Simulation summary

formula & symmetry & case & measured & method & result \\
\hline
triclinic GaSnVO5 & P-1 & temperature: 300 & - & DFT-HSE06 & share of the heat-carrying phonons' scattering that is by four-phonon collisions at 300 K by the Boltzmann equation in HSE06 3.4 %; free path beyond which half of the heat is carried at 300 K by the Boltzmann equation in HSE06 65.9 nm \\
trigonal Al4GeSiTe2 & P3m1 & - & - & r2SCAN+rVV10 & density 3.68 g/cm³; cohesive energy 3.80 eV/atom \\
orthorhombic CdPt3O6 & Cmmm & - & - & DFT-r2SCAN & volume 11.7 Å³ per atom \\
orthorhombic SrIn2Se2S2 & F222 & - & - & DFT-r2SCAN & electronic permittivity by r2SCAN 5.65 \\
orthorhombic K2LiTaSe2S2 & Fmm2 & - & - & r2SCAN, of the electrons alone, at long wavelengths & birefringence 0.118; refractive index 2.092 \\
orthorhombic CaRhIn2 & Cmcm & - & - & DFT-r2SCAN & width of the hyperbolic range of photon energy 0.00 eV; chroma C* 5; lightness L* 76; redness a* 3; yellowness b* 4; least plasma energy over polarisations 3.40 eV \\
tetragonal CdZn2Ge3As2P4 & I-42d & wavelength: 670, thickness: 2000, diameter: 20, bias: 3, gap: HSE06, bands: semilocal & - & HSE06, with r2SCAN's spin-orbit correction & computed band gap in the photodiode 1.56 eV \\
orthorhombic Ac2Si2O7 & Pnma & temperature: 300 & - & DFT-r2SCAN & lattice thermal conductivity in its best direction at 300 K by the Boltzmann equation in r2SCAN 1.21 W/(m K); mean lattice thermal conductivity with one isotope of each element at 300 K by the Boltzmann equation in r2SCAN 1.04 W/(m K); share of the heat-carrying phonons' scattering that is by four-phonon collisions at 300 K by the Boltzmann equation in r2SCAN 21.7 %; free path beyond which half of the heat is carried at 300 K by the Boltzmann equation in r2SCAN 1.8 nm; lattice thermal conductivity along a at 300 K by the Boltzmann equation in r2SCAN 1.21 W/(m K); lattice thermal conductivity along b at 300 K by the Boltzmann equation in r2SCAN 1.15 W/(m K) \\
SiTe2 & P21/c & temperature: 900, bands: hse06, carriers: electrons, doping: 19 & - & AMSET without the carriers' screening of phonons (r2SCAN's bands fitted to HSE06's, with spin-orbit coupling) & Seebeck coefficient with 10¹⁹ electrons per cm³ at 900 K by AMSET -432 μV/K; peak power factor with electrons at 900 K by AMSET 12.4 μW/(cm K²); peak power factor with electrons at 900 K by AMSET along the best axis 21.5 μW/(cm K²); ratio of the best axis's peak power factor with electrons at 900 K by AMSET to the worst axis's at that doping 3.8; peak figure of merit with electrons at 900 K for an assumed lattice 0.81 \\
tetragonal Ti3Co2Cu2Sb4 & P-4m2 & temperature: 300, bands: hse06, carriers: electrons, doping: 19 & - & strained cells' levels (r2SCAN, without spin-orbit coupling) & electrons' deformation potential 0.5 eV \\
orthorhombic CsRbBiSb & P212121 & - & - & r2SCAN+rVV10 & volume 45.4 Å³ per atom \\
orthorhombic Os2Si & Pnma & - & - & DFT-r2SCAN & net moment 0.00 μB per atom \\
vacancy-ordered double perovskite K2TiCl6 & - & - & density = 2.4 g/cm³ (298 K) & r2SCAN+U+rVV10 & density 2.47 g/cm³; energy above competing phases -85 meV/atom \\
orthorhombic La2ZrSe5 & Pnma & - & - & r2SCAN+rVV10 & shear modulus 35 GPa; Young's modulus 91 GPa \\
monoclinic Ag2Ga2Te3Se & C2 & - & - & r2SCAN+rVV10 & lattice thermal conductivity in its best direction at 300 K by the Boltzmann equation in r2SCAN 1.11 W/(m K) \\
monoclinic Pd3TeO6 & C2/m & temperature: 900, bands: hse06, carriers: electrons, doping: 19 & - & AMSET without the carriers' screening of phonons (r2SCAN's bands fitted to HSE06's, with spin-orbit coupling) & Seebeck coefficient with 10¹⁹ electrons per cm³ at 900 K by AMSET -465 μV/K; peak power factor with electrons at 900 K by AMSET 9.9 μW/(cm K²); peak power factor with electrons at 900 K by AMSET along the best axis 14.8 μW/(cm K²); ratio of the best axis's peak power factor with electrons at 900 K by AMSET to the worst axis's at that doping 2.1; peak figure of merit with electrons at 900 K for an assumed lattice 0.62 \\
hexagonal ScTe & P63/mmc & - & - & the bands' velocities (r2SCAN, with PBEsol's spin-orbit correction) & plasma energy in r2SCAN 2.22 eV \\
trigonal BeB38As38Te & P3 & - & - & DFT-HSE06 & energy of formation -0.09 eV per atom \\
tetragonal Pb3Th5O4 & P4/mmm & - & - & Meep, on r2SCAN & wire-grid extinction ratio at 365 nm 25.8 dB; wire-grid transmittance at 365 nm 65 % \\
tetragonal La2BiTe3 & P-4m2 & (001) surface plane & - & r2SCAN+rVV10 & work function 4.82 eV \\
monoclinic BiO2 & C2/c & - & volume = 13.98 Å³/atom (diffraction) & r2SCAN+rVV10 & volume 14.0 Å³ per atom \\
rhombohedral CoCr(BO3)2 & R-3 & temperature: 300 & - & Boltzmann equation in r2SCAN+U & mean width of the phonons, as a share of their frequency, at 300 K by the Boltzmann equation in r2SCAN+U 0.61 %; share of the lattice thermal conductivity that is tunnelling between modes at 300 K by the Boltzmann equation in r2SCAN+U 0.60 % \\
orthorhombic AcZn2 & Imma & - & - & DFT-r2SCAN & bulk modulus 45 GPa \\
tetragonal Mn8FeGe7N16 & P-4 & double counting: fixed, bands: r2scan, kelvin: 600 & - & r2SCAN+DMFT at 600 K with a fixed double counting, paramagnetic, with an assumed rate for phonons & resistivity at 600 K by DMFT 9321 μΩ cm; paramagnet's Seebeck coefficient at 600 K by DMFT -4 μV/K \\